First-principles data

According to SevenNet-0 (machine-learned potential), La4Ir4NiPd (C2/m) has an enthalpy of formation of -0.62 eV per atom.

At the DFT (PBEsol) level, Na2Rb2Te4Ti (No. 21) shows an enthalpy of formation of -0.86 eV per atom.

According to RPA@r2SCAN, CTaTi (No. 160) has an enthalpy of formation of -0.62 eV per atom.

At the vdW-DF level, zinc germanate (No. 121) shows an enthalpy of formation of -1.72 eV per atom.

At the PET-OMat-S (machine-learned potential) level, GaN2SbSc4 (No. 187) shows an enthalpy of formation of -1.27 eV per atom.

At the DFT (r2SCAN) level, Br5ClCs2Ru (No. 107) shows an enthalpy of formation of -1.37 eV per atom.

At the rev-vdW-DF2 level, ordered BaAl0.5Ga1.5O4 (No. 1) (remark: doubtful: it includes the strain energy of another functional's geometry) shows an enthalpy of formation of -2.60 eV per atom.

At the DFT (PBEsol) level, CaScTaAu2 (I-4m2) shows an enthalpy of formation of -0.17 eV per atom.

According to DFT (r2SCAN), Co2RuSi2 (No. 139) has an enthalpy of formation of -0.04 eV per atom.

At the vdW-DF2 level, Al2As4Bi3In5 (No. 160) (remark: doubtful: it includes the strain energy of another functional's geometry) shows an enthalpy of formation of -0.09 eV per atom.

According to DFT (PBEsol), BaGa2B2O7 (R32) has an enthalpy of formation of -2.36 eV per atom.

According to hybrid DFT (HSE06), AlBIr4Mg4 (No. 12) has an enthalpy of formation of -0.57 eV per atom.

According to hybrid DFT (HSE06), CuH2K (No. 122) has an enthalpy of formation of -0.14 eV per atom.

At the r2SCAN+rVV10 level, AlB2-type hafnium diboride shows an enthalpy of formation of -1.10 eV per atom. Measurements on HfB2 (P6/mmm) find a formation enthalpy of -319.6 kJ/mol (298 K, vapour pressure).

At the DFT (r2SCAN) level, CdCl2O2Sn2 (No. 12) (remark: doubtful: it includes the strain energy of another functional's geometry) shows an enthalpy of formation of -1.34 eV per atom.

According to DFT (PBEsol), MnSi2W5 (No. 115) has an enthalpy of formation of -0.11 eV per atom.